Calculated properties

According to GGA-PBEsol, ZrNi$_{4}$As$_{2}$ in P4$_{2}$/mnm (under biaxial strain of +2% in the (001) plane, other dimensions fixed) has a mean density of states in a window of roughly ±0.4 eV centred on E$_{F}$ of 0.765 states/eV per atom, a total energy per atom referenced to zero strain of 12.37 meV per atom and a mean biaxial stress (tension positive) of 7.412 GPa.

According to vdW-DF-cx, HfWS$_{2}$Se$_{2}$ in P3m1 (at 2 GPa) has a mean density of states in a window of roughly ±0.4 eV centred on E$_{F}$ of 0.193 states/eV per atom.

At the optB88-vdW level, BaLaCuBO$_{5}$ in P4bm (sheared by +4.5% between the [001] and [100] axes) shows a mean density of states in a window of roughly ±0.4 eV centred on E$_{F}$ of 0.105 states/eV per atom.

According to GGA-PBE, CoNi$_{3}$Si$_{8}$ in Cmmm (ε_[010] = +1.6%, uniaxial) has a mean density of states in a window of roughly ±0.4 eV centred on E$_{F}$ of 0.202 states/eV per atom.

According to GGA-PBEsol, In$_{4}$Ga$_{2}$N$_{3}$As$_{3}$ in Cm has a mean density of states in a window of roughly ±0.4 eV centred on E$_{F}$ of 0.141 states/eV per atom.

At the GFN1-xTB (tight binding) level, PbSi$_{7}$C$_{4}$Ge$_{4}$ in P3m1 shows a mean density of states in a window of roughly ±0.4 eV centred on E$_{F}$ of 0.301 states/eV per atom.

At the r²SCAN level, SnCd$_{6}$SeTe$_{6}$ in Cm shows a mean density of states in a window of roughly ±0.4 eV centred on E$_{F}$ of 0.133 states/eV per atom.

According to r2SCAN+D3(BJ), Ti3C2Ge in P63/mmc (at 4.5 GPa) has a mean density of states in a window of roughly ±0.4 eV centred on E$_{F}$ of 0.292 states/eV per atom.

At the GGA-PBE level, Li$_{2}$CoMn$_{3}$O$_{8}$ in R$\bar{3}$m (ε_[11$\bar{2}$0] = +3%, uniaxial) (remark: doubtful) shows a mean density of states in a window of roughly ±0.4 eV centred on E$_{F}$ of 0.277 states/eV per atom and a spin polarization near E$_{F}$ of -91.06 %.

According to GGA-PBEsol, HfTa$_{3}$O$_{8}$ in Pmmm (ε_[010] = -4.5%, uniaxial) has a mean density of states in a window of roughly ±0.4 eV centred on E$_{F}$ of 0.444 states/eV per atom, a total energy per atom referenced to zero strain of 30.04 meV per atom and a uniaxial stress (tension positive) of -17.73 GPa.

According to AM05, TaWS2Se2 in P3m1 has a mean density of states in a window of roughly ±0.4 eV centred on E$_{F}$ of 0.343 states/eV per atom.

At the r²SCAN level, HfTa$_{5}$C$_{6}$ in P$\bar{3}$m1 shows a mean density of states in a window of roughly ±0.4 eV centred on E$_{F}$ of 0.283 states/eV per atom.

According to LAK, RuCoNi$_{2}$Si$_{8}$ in R3m (at 6 GPa) has a mean density of states in a window of roughly ±0.4 eV centred on E$_{F}$ of 0.230 states/eV per atom.

According to r²SCAN, RuCo$_{2}$NiSi$_{8}$ in R3m (ε_[11$\bar{2}$0] = -4.5%, uniaxial) has a mean density of states in a window of roughly ±0.4 eV centred on E$_{F}$ of 0.286 states/eV per atom, a total energy per atom referenced to zero strain of 12.64 meV per atom and a uniaxial stress (tension positive) of -6.568 GPa.

At the r²SCAN level, Cs$_{4}$NbPtF$_{12}$ in P$\bar{3}$m1 shows a mean density of states in a window of roughly ±0.4 eV centred on E$_{F}$ of 0.341 states/eV per atom.

According to LDA, vanadium dioxide(B) has a mean density of states in a window of roughly ±0.4 eV centred on E$_{F}$ of 0.510 states/eV per atom and a spin polarization near E$_{F}$ of 60.27 %.

At the PBE+D3 level, CuMgS$_{2}$ in P$\bar{6}$m2 shows a mean density of states in a window of roughly ±0.4 eV centred on E$_{F}$ of 0.463 states/eV per atom.

At the GGA-PBE level, RuCo$_{4}$Si$_{10}$ in C2/m (at 4 GPa) shows a mean density of states in a window of roughly ±0.4 eV centred on E$_{F}$ of 0.321 states/eV per atom.

According to vdW-DF-cx, cubic palladium diselenide (biaxially strained by -1.5% in the (010) plane) has a mean density of states in a window of roughly ±0.4 eV centred on E$_{F}$ of 0.546 states/eV per atom.

At the r²SCAN level, manganese ditelluride in Pa$\bar{3}$ shows a mean density of states in a window of roughly ±0.4 eV centred on E$_{F}$ of 0.446 states/eV per atom, a spin polarization near E$_{F}$ of 15.45 % and a maximum local spin moment of 3.615 Bohr magnetons. As measured, it has an ordered moment of 4.28 μB (for Mn, at 4 K).

According to PBE+D3(BJ), Ga$_{7}$CCl$_{12}$ in R$\bar{3}$ has a mean density of states in a window of roughly ±0.4 eV centred on E$_{F}$ of 0.152 states/eV per atom.

According to r²SCAN, Pb$_{3}$Si$_{5}$Ge$_{8}$ in Pmm2 has a mean density of states in a window of roughly ±0.4 eV centred on E$_{F}$ of 0.106 states/eV per atom.

At the RPBE level, Zr$_{3}$Mo$_{2}$Si$_{3}$ in P6$_{3}$/mcm (in the Zr$_{3}$Ti$_{2}$Si$_{3}$ lattice) shows a mean density of states in a window of roughly ±0.4 eV centred on E$_{F}$ of 0.604 states/eV per atom.

At the r²SCAN level, HfZr$_{2}$N$_{3}$ in P2$_{1}$/m shows a mean density of states in a window of roughly ±0.4 eV centred on E$_{F}$ of 0.307 states/eV per atom and a ΔE relative to the P2/m configuration of -4.714 meV per atom.

At the optB88-vdW level, Ta5Ti2C6Si in R3m shows a mean density of states in a window of roughly ±0.4 eV centred on E$_{F}$ of 0.415 states/eV per atom.

According to GGA-PBE, MnPd in Pm$\bar{3}$m has a mean density of states in a window of roughly ±0.4 eV centred on E$_{F}$ of 0.587 states/eV per atom and a maximum local spin moment of 3.598 Bohr magnetons. As measured, MnPd (P4/mmm) has an ordered moment of 4.4 μB (for Mn, neutron diffraction).

At the LDA level, Ga$_{4}$Al$_{3}$N$_{4}$As$_{3}$ in Cm shows a mean density of states in a window of roughly ±0.4 eV centred on E$_{F}$ of 0.069 states/eV per atom.

At the GFN1-xTB (tight binding) level, WMo$_{2}$VS$_{8}$ in Pmm2 (under biaxial strain of +4.5% in the (001) plane, other dimensions fixed) shows a mean density of states in a window of roughly ±0.4 eV centred on E$_{F}$ of 0.500 states/eV per atom, a total energy per atom referenced to zero strain of 23.71 meV per atom and a mean biaxial stress (tension positive) of 4.246 GPa.

At the LDA level, Ti$_{2}$Sn$_{2}$S$_{5}$Te$_{3}$ in Pm (biaxially strained by +2.4% in the (001) plane) shows a mean density of states in a window of roughly ±0.4 eV centred on E$_{F}$ of 0.406 states/eV per atom.

At the rev-vdW-DF2 level, V4SSeTe6 in P3m1, No. 156 shows a mean density of states in a window of roughly ±0.4 eV centred on E$_{F}$ of 0.637 states/eV per atom, a spin polarization near E$_{F}$ of -14.97 % and a maximum local spin moment of 0.863 Bohr magnetons.

At the GGA-PBE level, Hg$_{3}$Cd$_{3}$STe$_{5}$ in Pmmm (at 1.5 GPa) shows a mean density of states in a window of roughly ±0.4 eV centred on E$_{F}$ of 0.369 states/eV per atom.

According to GGA-PBE, Ta$_{2}$W$_{2}$S$_{7}$Se in P3m1 has a mean density of states in a window of roughly ±0.4 eV centred on E$_{F}$ of 0.323 states/eV per atom.